Simulation summary

CoNb2O6 [C2/m] by PBEsol+SOC => magnetic moment 0.33 μ_B/atom
Ga3NiPdPtZr3 [P-62m] by MACE-MPA-0 (machine-learned potential) => bulk modulus B0 136 GPa
S2Sb2Se [R-3m] by HSE03 => calculated minimum direct energy gap 0.910 eV [experiment: S2Sb2Se (alloy, Pnma): band gap 1.42 eV (film, optical transmission)]
Sc2Pt9Ga [P4/mmm] by hybrid DFT (HSE06) => mean atomic volume 15.4 Å3/atom